First-principles data

Ba2Cu2SSeTe (Cm), (001)-plane biaxial strain: +1% by HSE -> volume 26.6 Å³/atom
ordered CdS0.75Te0.25 (Amm2) by optB86b-vdW -> volume 27.7 Å³/atom
AuCuK2Te2 (P-6m2) by MACE-MPA-0 (machine-learned potential) -> volume 31.6 Å³/atom
YZn6Zr (P-6m2) by GGA-PBEsol -> volume 16.6 Å³/atom
NRuW (P2/m) by GGA-PBEsol -> volume 11.4 Å³/atom
TaTe6Zr2 (P-3m1) by r²SCAN+D3(BJ) -> volume 29.4 Å³/atom
LiYSSe (R3m) by DFT-LDA -> volume 20.3 Å³/atom
half-Heusler MgPtSb (F-43m) by PBEsol+SOC -> volume 20.5 Å³/atom
Cu2Na2Te4Zr (C2/m) by BEEF-vdW -> volume 26.4 Å³/atom
GaS (R-3m), uniaxial [11-20] strain of -1% by r²SCAN+D3(BJ) -> volume 21.4 Å³/atom; vs measured: unstrained GaS (P63/mmc): volume = 21.57 Å³/atom (diffraction)
F6SnSr (P312) by SevenNet-l3i5 (machine-learned potential) -> volume 18.1 Å³/atom
Cu2BeSiS3Se (Cm) by PET-MAD-S 1.6+D3(BJ) (machine-learned potential) -> volume 17.0 Å³/atom
ordered Ca2Si0.5Ge0.5O4 (F222) by r²SCAN+D3(BJ) -> volume 13.4 Å³/atom
ScCoH6 (R-3m) by GAM -> volume 6.7 Å³/atom
Hg5Mg2S7 (R3m) by r²SCAN -> volume 25.0 Å³/atom
KNa4F5 (R-3m) by r²SCAN+SOC -> volume 13.3 Å³/atom